DFT results

Formula	Space group	Case	Method	Remark	Result	measured
InAsS	#11	+0.8% uniaxial strain along [100]	LDA	-	lowest ω_opt(Γ) (< 0 if imaginary) 32.03 cm^-1	-
LaMgAg2In2	#164	on the lattice of SrMgAg2In2	PBEsol	-	electron-phonon resistivity at 300 K 39.5 μΩ·cm	-
Cd2SnSSe2	#156	-	LAK	-	electron effective mass m* 0.71 m0	-
LaAlS2	#11	-	PBEsol	doubtful	relative permittivity εr (electronic contribution, averaged over directions) 13.42; static refractive index n(0) averaged over directions 3.663	-
Ba5Sb3P	#36	-	r2SCAN	doubtful	static dielectric constant κ 21.0	-
Mg4Se3Te	Cm	-	EV93	-	calculated E_gap 2.76 eV	-
CaP	#187	-	r2SCAN	-	mean atomic volume 24.4 Å³/atom	-
LiO	P-6m2	at 12 GPa	PBEsol	-	mean atomic volume 7.3 Å³/atom	LiO (P63/mmc) at ambient pressure: volume = 8.37 Å³/atom (diffraction)
Cs2Cd2SSe2	#12	+2% biaxial strain in the (100) plane	SevenNet-0+D3(BJ) (machine-learned potential)	-	mean atomic volume 34.2 Å³/atom	-
MgVPd2	#123	-	PET-OMAD-S (machine-learned potential)	-	Hill shear modulus 66.98 GPa; E_VRH 173.4 GPa; elastic constant C11 230.8 GPa; elastic constant C12 76.07 GPa; elastic constant C13 115.0 GPa; elastic constant C33 192.0 GPa	-
Ba3PCl3	#221	-	PBEsol	-	elastic constant C44 11.14 GPa; VRH Poisson's ratio 0.267; longitudinal acoustic velocity (polycrystalline average) 3.938 km/s; transverse wave speed cT in a polycrystalline solid 2.220 km/s; Debye temperature ΘD from the average sound velocity 222.7 K	-
Cr4Ru	#87	-1% biaxial strain in the (001) plane	PBEsol	-	DOS near EF (about ±0.2 eV) 1.135 states/eV per atom; ΔE vs. the undeformed cell 3.835 meV atom⁻¹; avg. in-plane stress (+ = tension) -5.294 GPa	-
YCrSi	#129	-	mBEEF	not the ground state; doubtful	mean atomic volume 17.9 Å³/atom	-
BaCaCu	#129	-	r2SCAN	-	theoretical density 3.947 g cm⁻³; average nearest-neighbor distance ⟨dNN⟩ 3.186 Å; lattice constant a 3.817 Å; c-axis length 13.92 Å; average distance from the Cu site to its 12 nearest neighbors 3.430 Å	-
Ga4Br3Cl	#8	-	PET-MAD-S 1.6+D3(BJ) (machine-learned potential)	doubtful: it relaxed to a cell whose proportions differ from the given one's by over 8%	Hill shear modulus 12.25 GPa; E_VRH 30.14 GPa; highest Gamma-point phonon wavenumber of the calculated cell 333.9 cm^-1; VRH Poisson's ratio 0.230	-
SnCGeSi5	#25	+2.25% shear strain between [001] and [010]	r2SCAN	-	average nearest-neighbor distance ⟨dNN⟩ 2.199 Å; minimum distance from Ge to its nearest neighbors 2.182 Å; distance from Ge to its farthest first-shell neighbor 2.388 Å	-
Ti6AgGe	#187	-	HSE06	-	calculated E_gap 0.00 eV	-
Y2Mn2CoRuGe4	#21	-	r2SCAN+rVV10	-	net magnetic moment μ 0.70 μ_B/atom	-
Ta3Nb4	#139	-1.5% biaxial strain in the (110) plane	PET-OMat-S (machine-learned potential)	-	ΔE vs. the undeformed cell 2.716 meV atom⁻¹; avg. in-plane stress (+ = tension) -1.639 GPa	-
AgCu2Pt	#187	-	LDA	-	mean atomic volume 13.3 Å³/atom	-
Gd3GaC	Pm-3m	-	HSE06	-	net magnetic moment μ 4.23 μ_B/atom	-
Cu2HgSnSTe3	#8	at 3 GPa	PBEsol	without LO-TO splitting	top zone-centre optical mode 313 cm^-1	-
Sn3TeSe5	#146	+0.75% biaxial strain in the (0001) plane	r2SCAN+rVV10	-	strain perpendicular to the (0001) plane -0.775 %	-
Ti2Te	#194	-	PBEsol	without LO-TO splitting	top zone-centre optical mode 321 cm^-1	-